Computed values

When Ag2Al2TeS3 in C2 is calculated with DFT-r2SCAN, the static k value is 8.4. We ran DFT-r2SCAN on ZnS in P63mc and found that its static k value is 8.5. In the lab, ZnS (F-43m) shows a static permittivity of 8.9 (300 K, oscillator fit to infrared reflectivity). We ran r2SCAN+U and HSE06 on CaInVF6 in #149 and found that its static k value is 12.2. When vacancy-ordered double perovskite Rb2PdBr6 in #225 is calculated with r2SCAN and r2SCAN+rVV10, the static k value is 7.5. We ran r2SCAN and r2SCAN+rVV10 on BaYAgS3 in P21/m and found that its static k value is 13.4. When Ba2Lu2O5 in #46 is calculated with DFT-r2SCAN, the static k value is 15.7. When SrCuSbSe3 in P21/m is calculated with r2SCAN and r2SCAN+rVV10, the static k value is 48.4. When Mg2Co3O8 in #186 is calculated with r2SCAN+U and HSE06, the static k value is 11.6.